When gallium antimonide (GaSb) (#107) (at 1.5 GPa) is calculated with rVV10, the lowest Γ-point phonon frequency excluding acoustic modes (imaginary reported as negative) is 131.7 cm-1.
We ran DFT (PBEsol) on α-zirconium (#194) (at 4 GPa) and found that its N(E) within ~0.2 eV of EF is 0.998 states/eV per atom, its average Fermi velocity is 3.536 10⁵ m/s, its direction-averaged Drude plasma frequency is 4.380 eV, its intraband plasma energy for polarisation parallel to the basal plane is 4.171 eV, its c-axis unscreened plasma energy is 4.770 eV and its directionally averaged resistivity–mean free path product is 11.46 10⁻¹⁶ Ω m².
When Mo3ReS7Te (Cm) (+2.25% biaxial strain in the (100) plane) is calculated with DFT-LDA, the N(E) within ~0.4 eV of EF is 0.257 states/eV per atom.
When CO2 (P6222) (at 3 GPa) is calculated with AM05 (remark: doubtful), the directionally averaged hole effective mass (harmonic mean) is 1.724 m₀.
When In5Sb3Bi2 (#160) is calculated with PET-OMat-S (machine-learned potential) (remark: without LO-TO splitting), the top zone-centre optical mode is 161 cm-1.
We ran rVV10 on VSnAs2Cl2 (P2/m) (at 0.5 GPa) and found that its largest As–ligand distance in the first coordination shell is 2.535 Å and its volume change is -1.064 %.
When 3R-MoSe2 (R3m) (-1.5% biaxial strain in the (0001) plane) is calculated with PBE+D3(BJ), the directionally averaged hole effective mass (harmonic mean) is 1.017 m₀, the energy difference ΔE with respect to the unstrained lattice is 6.434 meV atom⁻¹ and the average in-plane stress (tensile positive) is -3.443 GPa. As measured, MoSe2 (P63/mmc) has a hole mass of 0.6 m_e (monolayer, 80 K, micro-ARPES).
When LiAgCuTe2 (#12) is calculated with DFT (PBE) (remark: doubtful: it includes the strain energy of another functional's geometry), the enthalpy of formation is -0.13 eV per atom.
When SnSi9 (#8) is calculated with SCAN, the calculated bandgap energy is 0.53 eV.
When ZnHfP2 (#160) (at 1 GPa) is calculated with PET-MAD-S 1.6 (machine-learned potential), the lowest Γ-point phonon frequency excluding acoustic modes (imaginary reported as negative) is 48.09 cm-1.
We ran GW (G₀W₀@PBE) on zinc-blende SnC (F-43m) and found that its calculated bandgap energy is 1.30 eV.
We ran DFT (PBE) on rock-salt VN (Fm-3m) and found that its cell parameter a is 4.120 Å, its ρ is 6.168 g cm⁻³ and its average nearest-neighbor distance ⟨dNN⟩ is 2.060 Å. As measured, it has a = 4.13 Å (B1 (rock-salt), approximate composition) and a density of 6.04 g/cm³ (cubic).
When La2MnAlO6 (#123) (at 4 GPa) is calculated with DFT (PBE), the volume is 11.4 Å^3/atom.
When Hf2ZrGeO8 (#25) is calculated with DFT (PBE), the ρ is 8.037 g cm⁻³, the average nearest-neighbor distance ⟨dNN⟩ is 2.014 Å, the cell parameter a is 3.532 Å, the b-axis lattice constant is 3.548 Å, the unit-cell parameter c is 10.69 Å and the average nearest-neighbor distance at the 4-coordinate Ge site is 1.977 Å.
We ran DFT-LDA on SnGe5C2 (P3m1) and found that its enthalpy of formation is 1.11 eV per atom.
We ran r2SCAN meta-GGA on GeSi5N8 (#166) and found that its lowest Γ-point phonon frequency excluding acoustic modes (imaginary reported as negative) is 228.7 cm-1, its average ε∞ is 5.125, its directionally averaged long-wavelength refractive index is 2.264 and its optical anisotropy Δn (ne − no) is 0.022.
When rhombohedral dichromium triselenide (+1.2% isotropic strain within the (0001) plane) is calculated with DFT (PBE), the volume is 20.8 Å^3/atom. Experiment gives unstrained Cr2Se3 (R-3) a volume of 19.49 Å³/atom (diffraction).
We ran DFT (PBEsol) on Ag2Li2Ta3NbO12 (#146) and found that its volume is 11.4 Å^3/atom.
When HfMoSe4 (#115) is calculated with PW91 (remark: doubtful: it includes the strain energy of another functional's geometry), the enthalpy of formation is -0.51 eV per atom.
When TiHf2NbO8 (#12) is calculated with BLYP, the maximum site-projected spin moment is 0.521 Bohr magnetons.
We ran PET-OMat-S (machine-learned potential) on TiVO4 (#65) (+0.75% isotropic strain within the (100) plane) and found that its volume is 10.6 Å^3/atom.
When Sr2CrPbO6 (#225) is calculated with DFT (PBEsol), the N(E) within ~0.2 eV of EF is 0.512 states/eV per atom, the spin polarization ratio near the Fermi energy is 99.44 % and the maximum site-projected spin moment is 1.879 Bohr magnetons.
We ran DFT (PBE) on IrZrP2 (#129) and found that its ρ is 8.903 g cm⁻³, its average nearest-neighbor distance ⟨dNN⟩ is 2.571 Å, its cell parameter a is 3.813 Å, its unit-cell parameter c is 8.860 Å and its average nearest-neighbor distance at the 8-coordinate Ir site is 2.556 Å.
We ran r2SCAN+D3(BJ) on a two-dimensional (2D) nanosheet of CuCdAsBr and found that its N(E) within ~0.2 eV of EF is 0.231 states/eV per atom.
When a two-dimensional (2D) nanosheet of GeSSe (same cell size and shape as HfSSe) is calculated with optB88-vdW (remark: doubtful), the electron affinity (EA) is 6.40 eV.
When InGa2Al2Sb5 (#160) (-2% isotropic strain within the (0001) plane) is calculated with PET-MAD-S 1.6 (machine-learned potential), the energy difference ΔE with respect to the unstrained lattice is 8.094 meV atom⁻¹ and the average in-plane stress (tensile positive) is -2.181 GPa.
When AuAg2Pd2 (#41) is calculated with DFT (PBE) (remark: doubtful: it includes the strain energy of another functional's geometry), the enthalpy of formation is 0.13 eV per atom.
We ran DFT (PBE) on a two-dimensional (2D) nanosheet of WMoS4 and found that its electron affinity (EA) is 4.14 eV.
When AuZn2 (#139) (under uniaxial strain of +1.5% in the [110] direction) is calculated with PET-MAD-S 1.6 (machine-learned potential) (remark: without LO-TO splitting), the top zone-centre optical mode is 171 cm-1.
We ran SCAN on Pb2GeSe3 (P-3m1) (remark: doubtful: the gap is so narrow that the bands may be inverted) and found that its CBM effective mass is 0.10 m₀.
We ran DFT (PBEsol) on MnFe3Pt2Pd2 (#47) and found that its volume is 13.5 Å^3/atom.
When WVO4 (#65) is calculated with DFT (PBE), the N(E) within ~0.2 eV of EF is 0.425 states/eV per atom, the spin polarization ratio near the Fermi energy is 64.87 % and the maximum site-projected spin moment is 1.666 Bohr magnetons.